Q: What does HSE give for Li6Cl2IBr3 (P1)?
A: The calculated band gap is 5.67 eV.

Q: What does HSE12s+SOC give for Zr₂N (#136)?
A: The calculated band gap is 0.00 eV.

Task: estimate the HSEsol result for AuPdTi (#107) (-0.5% equibiaxial strain in (110)).
Answer: calculated band gap 0.00 eV

Task: estimate the HSE result for W₃SSe₅ (#156) (constrained to the Zr₃SSe₅ lattice).
Answer: calculated band gap 0.00 eV

Task: estimate the HSE result for RbLaIn2I6 (R3).
Answer: calculated band gap 3.10 eV

Task: estimate the HSE result for Cd₅S₃Se₂ (#119) (-1% axial strain in the [001] direction).
Answer: calculated band gap 1.76 eV

Q: What does DD-r2SCANH give for AlLu₂ScO₆ (#12) (constrained to the ScIn₂AlO₆ lattice)?
A: The calculated band gap is 6.56 eV.

Q: What does HSE give for Ga₂Ag₂LaSr (#164) (+2.4% axial strain in the [112̄0] direction)?
A: The calculated band gap is 0.00 eV.

Task: estimate the HSE result for Zn₂HgMgTe₄ (#156) (-1% equibiaxial strain in (0001)).
Answer: calculated band gap 1.30 eV

Task: estimate the HSE result for lanthanum oxide bromide (#129) (at p = 1.5 GPa).
Answer: calculated band gap 5.20 eV
As measured, LaOBr (P4/nmm) at ambient pressure has a band gap of 5.35 eV (powder, diffuse reflectance).

Task: estimate the sX-LDA result for Ge₂P₂Te₅ (#164).
Answer: calculated band gap 0.35 eV

Task: estimate the LDA result for AlZn₃ (#166).
Answer: calculated band gap 0.00 eV

Task: estimate the DD-RSH-CAM result for reidite (zirconium orthosilicate) (at p = 15 GPa).
Answer: calculated band gap 7.81 eV
Measurements on ZrSiO4 (amorphous) at ambient pressure find a band gap of 6.0 eV.

Q: What does DD-RSH-CAM give for cubic zinc telluride (+2.4% [001] uniaxial strain, lateral dimensions fixed)?
A: The calculated band gap is 2.24 eV.
As measured, unstrained ZnTe (F-43m) has a band gap of 2.26 eV.

Task: estimate the HSEsol result for Ru₁₀SiGe (#12).
Answer: calculated band gap 0.00 eV

Task: estimate the HSE12s result for TiVWSi6 (Fmm2).
Answer: calculated band gap 0.00 eV

Task: estimate the DD-PBE0 result for In3AlP4 (R3m) (+1.5% shear strain between [11-20] and [0001]).
Answer: calculated band gap 1.72 eV
Experimentally, In3AlP4 (alloy, P63mc) has a band gap of 2.05 eV (nanostructure, 300 K, cathodoluminescence).

Task: estimate the PBE0-1/3 result for GaAlPSb (P-4m2).
Answer: calculated band gap 2.11 eV

Task: estimate the HSE result for TiAg₂BaF₈ (#10) (+1.5% equibiaxial strain in (100)).
Answer: calculated band gap 3.92 eV

Q: What does LDA (VWN) give for CoTi₃Zr₃Se₂ (#189)?
A: The calculated band gap is 0.00 eV.

Q: What does optB88-vdW give for lithium hexafluorotitanate (#162)?
A: The calculated band gap is 4.67 eV.

Task: estimate the HSE result for In₄PAsSb₂ (#160) (at p = 1 GPa).
Answer: calculated band gap 0.00 eV

Task: estimate the TASK result for Mg₂CaAsSb (#156).
Answer: calculated band gap 2.12 eV

Q: What does HSE give for AlInTe₃ (#161)?
A: The calculated band gap is 0.00 eV.

Q: What does AM05 give for NbSSe (#156)?
A: The calculated band gap is 0.00 eV.

Q: What does HSE give for HfAl₂O₅ (#15)?
A: The calculated band gap is 5.74 eV.

Task: estimate the r2SCAN+rVV10 result for TaCoO₃ (#148).
Answer: calculated band gap 1.03 eV

Q: What does HSE give for NaCl-type caesium bromide?
A: The calculated band gap is 5.37 eV.
In the lab, CsBr (Pm-3m) shows a band gap of 7.3 eV.

Task: estimate the HSE result for copper(I) tetracyanoborate (#215) (-1.5% axial strain in the [001] direction).
Answer: calculated band gap 4.80 eV

Q: What does HSE give for Ni₄Cr (#87) (constrained to the MoNi₄ lattice)?
A: The calculated band gap is 0.00 eV.

Task: estimate the DD-RSH-CAM result for lime (calcia) (-2% equibiaxial strain in (111)).
Answer: calculated band gap 6.93 eV
When unstrained CaO (Fm-3m) is measured, the band gap is 7.0 eV.

Q: What does M05-2X give for Ag₂NaCsSe₂ (#164)?
A: The calculated band gap is 3.63 eV.